Compound  Space group  Functional  Average volume per atom [Å3/atom]  experiment
Cu2SiO4  I41/amd  r2SCAN+U  10.2  -
rhombohedral Au1 Pt3  R-3m, No. 166  r²SCAN  15.8  -
Zr10Ru3N6  I4/mmm  r²SCAN  14.3  -
Ba3SnIr2O9  P63/mmc  r²SCAN  13.8  -
D022 tantalum trialuminide  -  r2SCAN+rVV10  15.6  volume 15.75 Å³/atom (293 K, diffraction)
BaLaScZrO6  R3  HSE06  14.1  -
rhombohedral Cs4 F24 Rb10 Si4 Te3  R-3m, No. 166  r²SCAN  24.6  -
tetragonal Ca1 Mg1 Te2  I41/amd, No. 141  r2SCAN+rVV10  29.2  -
tetragonal Be2 Ge1 P4 Si1  I-4, No. 82  r2SCAN+rVV10  17.0  -
orthorhombic Co3 Ga13 K2  Pmma, No. 51  PBEsol  17.9  -
tetragonal Al2 Bi2 Cd1 Sr2 Zr11  I4/mmm, No. 139  PBEsol  23.5  -
hexagonal Au5 C3 Ti4  P63/mmc, No. 194  r²SCAN  14.0  -
tetragonal Al1 Fe2 Ta1  P4/mmm, No. 123  r²SCAN  12.6  -
trigonal Co8 Ir15 Zn9  P3m1, No. 156  r²SCAN  13.3  -
monoclinic Ge2 Li2 Th1  P21/m, No. 11  r²SCAN  18.9  -
trigonal Cu1 Sb3 Y3  P3m1, No. 156  r²SCAN  26.6  -
tetragonal Er1 Sn1 Te1  P4/nmm, No. 129  PBEsol  26.3  -
AgBe2AlS4  I-4  r²SCAN  17.5  -
monoclinic sodium bismuth sulfide (NaBiS2)  C2/m, No. 12  r2SCAN+rVV10  23.2  -
trigonal Ba2(SO4)2·H2O  P31, No. 144  r²SCAN  14.4  -
monoclinic Al1 B2 O6 Sc1  P2/c, No. 13  r²SCAN  9.0  -
rhombohedral beryllium phosphate (Be3(PO4)2)  R3, No. 146  r²SCAN  9.5  -
monoclinic H2 O4 Si1 Sr1  Cc, No. 9  r²SCAN  10.9  -
Lu3Nb2WO12  P-1  r²SCAN  12.2  -
tetragonal Ca1 Co2 Ge2 Mg1 Na1  P4/nmm, No. 129  r2SCAN+rVV10  20.1  -
antiperovskite Co3ZnN  -  r²SCAN  10.3  -
tetragonal Ir3 Ta2 Zn2  I4/mmm, No. 139  r²SCAN  14.9  -
rhombohedral As2 Mg2 Se1 Sr2  R-3m, No. 166  r²SCAN  26.7  -
orthorhombic Al3 As1 Se3  Cmc21, No. 36  r2SCAN+rVV10  24.2  -
TaO(AsO4)  Cmc21  HSE06  15.8  -
tetragonal C25 Sc6 V24  P4/m, No. 83  r²SCAN  10.3  -
zavaritskite (BiOF)  P4/nmm  r2SCAN+D4  14.4  volume 14.66 Å³/atom (diffraction)